formula & space group & case & method & remark & result & measured \\
\hline
TiCo2Ge & Pm-3m, #221 & - & DFT (PBEsol) & - & volume 12.2 Å³ per atom & - \\
Sr2MgBN3 & P4/mmm, #123 & - & BEEF-vdW & - & computed band gap 0.51 eV & - \\
Ta7Co & Im-3m, #229 & using the V7Co cell parameters & r2SCAN meta-GGA & - & mean distance to the nearest neighbour 2.544 Å; mean distance from the Ta site to its 8 nearest neighbours 2.544 Å & - \\
LiNiC2O6 & R-3 & - & HSEsol & doubtful: the run may have ended in a false, metastable or unconverged electronic or spin state & computed band gap 0.00 eV & - \\
BaSn5 & P6/mmm & - & DFT (PBEsol) & - & computed band gap 0.00 eV & band gap 0 eV (a metal, no gap) \\
Ag2SiTe3 & Imm2 & +1.5% uniaxial strain along [100] & r2SCAN meta-GGA & - & volume 30.6 Å³ per atom & - \\
C6H4F8N2O6 & P-1, #2 & biaxial ε∥ = +1.6%, (100) plane & rVV10 & doubtful & hole mass (harmonic mean over directions) 8.261 m_e & - \\
KMg2F5 & Immm, #71 & - & PET-MAD-S 1.6 (machine-learned potential) & - & lowest optical phonon at the zone centre (negative if imaginary) 86.49 cm⁻¹ & - \\
TaW5Mo & Fmm2, #42 & -4.5% biaxial strain in (001), no Poisson relaxation & EAM (force field) & - & energy relative to the unstrained cell 154.2 meV/atom; mean in-plane stress, positive in tension -37.89 GPa & - \\
C4H8N3O4As & P1, #1 & - & rVV10 & - & shear modulus (Hill average) 5.89 GPa; Young's modulus (Hill average) 16.15 GPa; Poisson's ratio (Hill average) 0.371 & - \\
SnGe4S3Te2 & R3m, #160 & biaxial ε∥ = +2.4%, (0001) plane & DFT (PBEsol) & doubtful: the gap is so narrow that the bands may be inverted & mean electron effective mass 0.12 electron masses & - \\
Mo3S2Se4 & Cm, #8 & biaxial ε∥ = +0.75%, (001) plane & PET-OMat-S+D3(BJ) (machine-learned potential) & - & energy relative to the unstrained cell 0.818 meV/atom; mean in-plane stress, positive in tension 0.898 GPa & - \\
SrO2 & C2/c & +1.5% shear strain between [010] and [001] & vdW-DF-cx & doubtful: the differences between the cells may be largely numerical noise or rounding & mean electron effective mass 1.18 electron masses & - \\
In2Al5P5Sb2 & R3m, #160 & -1.5% [11-20] uniaxial strain & r2SCAN meta-GGA & - & energy relative to the unstrained cell 1.857 meV/atom; uniaxial stress, positive in tension -1.624 GPa & - \\
Mg3La3Pt2Zn & P-62m, #189 & - & DFT (PBEsol) & - & volume 23.1 Å³ per atom & - \\
VNi2Ga & P4/mmm, #123 & - & DFT (PBEsol) & - & formation energy -0.30 eV per atom & - \\
RhCu3Ag2 & Amm2, #38 & - & r2SCAN meta-GGA & - & density of states within about 0.2 eV of the Fermi level 0.342 states/eV per atom & - \\
RbLiCoSe2 & I-4m2, #119 & - & PBEsol+SOC & not the ground state & density of states within about 0.2 eV of the Fermi level 0.591 states/eV per atom; largest spin moment on one atom 2.033 μB; largest orbital moment on one atom, in size 0.186 μB & - \\
Pb7SSe5Te & R3m, #160 & - & r2SCAN meta-GGA & - & formation energy -0.65 eV per atom & - \\
CrPt3Se8 & C2/m, #12 & - & BEEF-vdW & - & net magnetic moment 0.23 μB per atom & - \\
Ir3Sn7 & Im-3m, #229 & - & DFT (PBEsol) & - & reflectance at 589 nm 54.79 %; refractive index at 589 nm 5.124; extinction coefficient at 589 nm 2.798; refractive index at 193 nm 1.139; extinction coefficient at 193 nm 2.706 & - \\
BaLuP2O8 & P-3m1, #164 & - & r2SCAN meta-GGA & - & lattice constant a 5.357 Å; lattice constant c 7.565 Å; density 4.436 g/cm³; mean distance to the nearest neighbour 1.698 Å; shortest distance from O to its first shell of neighbours 1.530 Å; longest distance from O to its first shell of neighbours 1.534 Å & - \\
Ta3Pd2 & I4/mmm & - & HSE06 hybrid DFT & - & density of states within about 0.2 eV of the Fermi level 0.452 states/eV per atom & - \\
PdRuSi2 & P4mm, #99 & - & DFT-LDA & - & lowest optical phonon at the zone centre (negative if imaginary) 138.3 cm⁻¹ & - \\